First-principles data

Within PET-OMat-S (machine-learned potential), InB3N2As2 [R3m] is found to have a formation energy of 0.06 eV atom⁻¹.
Within r2SCAN meta-GGA, Cd3MnO4 [Pm-3m] is found to have a highest spin magnetic moment among all atomic sites of 4.527 Bohr magnetons.
Mg4TiSiO8 [F-43m] was studied in DFT (PBEsol), where its K_0 equals 167 GPa.
Within DFT (PBE), NiCuSe2S2 [P2/m] is found to have a DOS near E_F (about ±0.2 eV) of 0.579 states/eV per atom.
LN (LiNbO3) [C2/c] was studied in MACE-MPA-0 (machine-learned potential), where its volume per atom equals 12.6 Å3/atom. When LiNbO3 (R3c) is measured, the volume is 10.61 Å³/atom (293 K, diffraction).
Within PET-OMAD-S+D3(BJ) (machine-learned potential), ScBi2SbS6 [R3m] (remark: without LO-TO splitting) is found to have a top zone-centre optical mode of 331 1/cm.
Within PET-MAD-S 1.6 (machine-learned potential), Ga7P6As [Cm] is found to have a volume per atom of 20.6 Å3/atom.
rutile niobium(IV) oxide was studied in DFT (PBE), where its formation energy equals -2.55 eV atom⁻¹. In experiments on it, the formation enthalpy is -797 kJ/mol (rutile type).
Within vdW-DF-cx, a sheet of Ga2TeSe (+2% uniaxial strain along a shortest lattice vector) is found to have a lowest Γ-point phonon frequency excluding acoustic modes (imaginary reported as negative) of 45.10 1/cm.
Within HSEsol, zinc selenogallate (ZnGa2Se4) [Aem2] (remark: doubtful: it includes the strain energy of another functional's geometry) is found to have an energy difference ΔE with respect to the I-4 ordered configuration of 13.15 meV/atom.
Within HSE06@PBE, lithium calcium hexafluoroaluminate (LiCaAlF6) [P312] is found to have a calculated electronic band gap of 10.14 eV. In experiments on LiCaAlF6 (P-31c), the optical gap is 11.07 eV (VUV absorption edge at 112 nm).
C54-titanium disilicide (ε_[010] = -2.4%, uniaxial) was studied in DFT (PBE), where its cell parameter a equals 4.811 Å, its unit-cell parameter b equals 8.064 Å, its unit cell dimension c equals 8.580 Å, its density equals 4.153 g cm⁻³, its nearest-neighbor distance averaged over all atoms equals 2.542 Å and its shortest bond length from Si to its first coordination sphere equals 2.533 Å. Measurements on TiSi2 (Fddd) find a = 4.8, b = 8.27, c = 8.55 Å (quoted from Rosenkranz and Frommeyer, on the paper's own axes). Measurements on unstrained TiSi2 (C54, Fddd) find a density of 4.04 g/cm³.
Si5C3 [Cm] (-1.6% equibiaxial strain in (001)) was studied in Tersoff (force field), where its volume per atom equals 12.2 Å3/atom.
Within DFT (PBE), AuGaO2 [P63/mmc] is found to have a volume per atom of 12.5 Å3/atom.
TaTiN2 [P-6m2] was studied in DFT (PBE), where its density equals 10.21 g cm⁻³ and its nearest-neighbor distance averaged over all atoms equals 2.193 Å.
RuCoAl2 [P4/mmm] (ε_[110] = +1%, uniaxial) was studied in DFT (PBE), where its DOS near E_F (about ±0.2 eV) equals 0.566 states/eV per atom and its Fermi velocity averaged over the Fermi surface equals 4.216 10⁵ m/s.
Within BLYP, a sheet of lead dibromide (PbBr2) (+4.8% equibiaxial in-plane strain) is found to have an E_strained − E_unstrained of 17.56 meV/atom and a mean in-plane stress (σ_xx + σ_yy)/2 (negative in compression) of 0.826 N/m.
Within DFT (PBEsol), Ta2WMo2C5 [P3m1] is found to have a formation energy of -0.23 eV atom⁻¹.
Within SCAN, SrFePbBi [I4/mmm] (remark: not the ground state) is found to have a DOS near E_F (about ±0.2 eV) of 0.839 states/eV per atom, a spin polarization around the Fermi energy of -32.88 % and a highest spin magnetic moment among all atomic sites of 3.063 Bohr magnetons.
GaSc2N3 [P-3m1] was studied in DFT (PBE), where its formation energy equals -1.25 eV atom⁻¹.
Within DFT-LDA, IrPdGe [P4/nmm] (remark: doubtful: it includes the strain energy of another functional's geometry) is found to have a formation energy of -0.23 eV atom⁻¹.
Within r2SCAN meta-GGA, HfNbN2 [C2/m] is found to have a density of 11.15 g cm⁻³ and a nearest-neighbor distance averaged over all atoms of 2.217 Å.
CdGePAs [R3m] (ε_[0001] = -1%, uniaxial) was studied in PET-OMAD-S (machine-learned potential), where its E_strained − E_unstrained equals 0.588 meV/atom and its uniaxial stress (tension positive) equals -0.794 GPa.
ordered In0.5Al0.5N [Pna21] was studied in MACE-MPA-0 (machine-learned potential), where its formation energy equals -0.70 eV atom⁻¹.
Within DFT (PBEsol), Bi2IrAlO6 [P4/mmm] is found to have a DOS near E_F (about ±0.2 eV) of 0.269 states/eV per atom.
K5AgS3 [P-62m] (+3% biaxial strain in the (0001) plane) was studied in DFT (PBEsol), where its E_strained − E_unstrained equals 9.354 meV/atom and its average in-plane normal stress (+ tensile, − compressive) equals 1.475 GPa.
Within MACE-MPA-0 (machine-learned potential), GeSi2O6 [C222] (ε_[100] = +0.5%, uniaxial) is found to have a volume per atom of 14.9 Å3/atom.
Within PET-OMAD-S (machine-learned potential), Zr3TiN4 [I4/mmm] is found to have a volume per atom of 11.2 Å3/atom.
Fe2Pt3Ni3 [Cmmm] (under 15 GPa pressure) was studied in DFT (PBE), where its magnetization M equals 1.17 Bohr magnetons per atom.
Within DFT (PBEsol), Sr3HfTi2O9 [P-3m1] (-1.5% equibiaxial strain in (0001)) is found to have a (0001) out-of-plane strain of 1.169 %.
Y2O2Se [P-3m1] (+1% uniaxial strain along [0001]) was studied in DFT (PBEsol), where its volume per atom equals 16.9 Å3/atom.
La2YAl3O9 [P-3m1] (+1.6% uniaxial strain along [11-20], other dimensions held) was studied in r2SCAN+D3(BJ)-ATM, where its calculated electronic band gap equals 3.65 eV.